LiSc4Co2 (R-3m) by DFT-r2SCAN (remark: doubtful: it relaxed to a cell whose proportions differ from the given one's by over 8%; without LO-TO splitting) → top zone-centre optical mode 439 cm-1
CrCo2 (Cmcm) by PET-OMat-S (machine-learned potential) (remark: without LO-TO splitting) → top zone-centre optical mode 290 cm-1
SrGaSiH (P3m1), (10-10)-plane biaxial strain: +1.2% by DFT-r2SCAN (remark: without LO-TO splitting) → top zone-centre optical mode 1152 cm-1
Pd5Li (Cmmm) by PET-OMat-S (machine-learned potential) (remark: without LO-TO splitting) → top zone-centre optical mode 352 cm-1
Ga6As3Sb2Bi (C2/m) by SevenNet-0 (machine-learned potential) (remark: without LO-TO splitting) → top zone-centre optical mode 145 cm-1
lithium monouranate (Li2UO4) (Cmmm) by GAM (remark: without LO-TO splitting) → top zone-centre optical mode 735 cm-1
Mg3Hg2S5 (I-4m2) by PET-MAD-S 1.6 (machine-learned potential) (remark: without LO-TO splitting) → top zone-centre optical mode 382 cm-1
CoCrRhSe4 (Cm) by PET-OMat-S (machine-learned potential) (remark: without LO-TO splitting) → top zone-centre optical mode 249 cm-1
V3Nb2Al (P4/mmm) by DFT-HSE06 (remark: without LO-TO splitting) → top zone-centre optical mode 332 cm-1
Ba4Zr3O10 (I4/mmm) by SevenNet-l3i5+D3(BJ) (machine-learned potential) (remark: without LO-TO splitting) → top zone-centre optical mode 690 cm-1
Ti2N2Te (P-3m1) by DFT-PBEsol (remark: without LO-TO splitting) → top zone-centre optical mode 583 cm-1
anti-CdCl2-type cesium monoxide (R-3m), (0001)-plane biaxial strain: +1.5% by DFT-PBEsol (remark: without LO-TO splitting) → top zone-centre optical mode 277 cm-1
Nb3Mo3GaGe (R3) by DFT-PBEsol (remark: without LO-TO splitting) → top zone-centre optical mode 274 cm-1
MgZr4N5 (Immm) by DFT-PBEsol (remark: without LO-TO splitting) → top zone-centre optical mode 543 cm-1
Mn2Ag5Ga (Pbam) by PET-OMat-S (machine-learned potential) (remark: not the ground state; without LO-TO splitting) → top zone-centre optical mode 172 cm-1
MgHf3C (Pm-3m) by PET-MAD-S 1.6 (machine-learned potential) (remark: without LO-TO splitting) → top zone-centre optical mode 533 cm-1
BeMg3S2Te2 (R3m) by MACE-MPA-0 (machine-learned potential) (remark: without LO-TO splitting) → top zone-centre optical mode 480 cm-1
Pd2AgGe (P4/mmm) by MACE-MPA-0 (machine-learned potential) (remark: without LO-TO splitting) → top zone-centre optical mode 184 cm-1
NbV4Ni (F-43m) by PET-OMat-S (machine-learned potential) (remark: without LO-TO splitting) → top zone-centre optical mode 381 cm-1
Pb3HgZnS5 (R3m) by SevenNet-0 (machine-learned potential) (remark: without LO-TO splitting) → top zone-centre optical mode 268 cm-1
TiNiCu2 (P21/m) by DFT-PBEsol (remark: without LO-TO splitting) → top zone-centre optical mode 289 cm-1
HgAlInS2Te2 (C2) by PET-MAD-S 1.6 (machine-learned potential) (remark: without LO-TO splitting) → top zone-centre optical mode 436 cm-1
Zr4V4SiGe3 (Pm) by PET-OMAD-S (machine-learned potential) (remark: without LO-TO splitting) → top zone-centre optical mode 383 cm-1
vacancy-ordered double perovskite caesium hexachloroplatinate, uniaxially strained by -0.8% along [110] by DFT-PBEsol (remark: without LO-TO splitting) → top zone-centre optical mode 334 cm-1 [experiment: unstrained Cs2PtCl6 (Fm-3m): highest zone-centre phonon = 335 cm⁻¹ (powder, Raman)]
MoRhNiAg (P4mm) by PET-OMat-S (machine-learned potential) (remark: without LO-TO splitting) → top zone-centre optical mode 226 cm-1
Ta6ON5 (I4/mmm) by SevenNet-0 (machine-learned potential) (remark: without LO-TO splitting) → top zone-centre optical mode 560 cm-1
Pb2SnHgTe4 (Cmmm) by PET-MAD-S 1.6 (machine-learned potential) (remark: without LO-TO splitting) → top zone-centre optical mode 117 cm-1
Fe6Co2Pt3Ni (Amm2) by EAM (force field) (remark: without LO-TO splitting) → top zone-centre optical mode 277 cm-1
Na4CdAs2 (R-3m) by DFT-PBEsol (remark: without LO-TO splitting) → top zone-centre optical mode 260 cm-1
indium monobromide (InBr) (Cmcm), (010)-plane biaxial strain: -4.5% by DFT-r2SCAN (remark: without LO-TO splitting) → top zone-centre optical mode 84 cm-1
molybdenum monophosphide (MoP) (P63/mmc), (0001)-plane biaxial strain: +2% by DFT-r2SCAN (remark: without LO-TO splitting) → top zone-centre optical mode 443 cm-1 [experiment: unstrained MoP (P-6m2): highest zone-centre phonon = 409 cm⁻¹ (single crystal, Raman at room temperature)]
FeCo6Ge (P-6m2) by PET-OMat-S (machine-learned potential) (remark: without LO-TO splitting) → top zone-centre optical mode 279 cm-1